Calculated properties

formula  space group  case  functional  volume [Å³ per atom]  lab value
NbMo3N4 (niobium molybdenum nitride)  P-6m2  -  MACE-MPA-0 (machine-learned potential)  10.2  -
CaCu5-type LaCu5  -  -  LDA  14.7  -
intermetallic NiCuAl2  P4/mmm  -  PBEsol  12.2  -
Si2GeSn  Fmm2  -0.5% uniaxial strain along [010]  GFN1-xTB (tight binding)  25.9  -
B2 CoGa  Pm-3m  -  PBEsol  11.5  volume 11.98 Å³/atom (diffraction)
RbLuS2 (rubidium lutetium sulfide)  R-3m  -  PET-OMAD-S (machine-learned potential)  25.4  volume 26.25 Å³/atom (293 K, diffraction)
intermetallic Mg3In  P63/mmc  -  SCAN  21.9  -
intermetallic CuWAl6  P4/mmm  -  EAM (force field)  16.2  -
α-lithium oxide  -  -  LDA  7.6  volume 8.22 Å³/atom (diffraction)
ordered Sn0.25Si0.75  P3m1  +2% biaxial strain in the (0001) plane  PBE  24.7  -
LiLa3  Pm-3m  -  AM05  32.2  -
Ti2AlC MAX phase  P63/mmc  -1.5% biaxial strain in the (0001) plane  CHGNet 0.3.0 (machine-learned potential)  13.7  -
Zn2AuGe  F-43m  -  PET-OMat-S (machine-learned potential)  17.3  -
intermetallic CuAl5  P4/mmm  -  r2SCAN  15.0  -
sphalerite-type cadmium selenide  -  -0.8% uniaxial strain along [001]  PW91  29.7  unstrained CdSe (P63mc): volume 28.05 Å³/atom (diffraction)
ScInGaN3 (scandium indium gallium nitride)  P3m1  -  PBE  11.5  -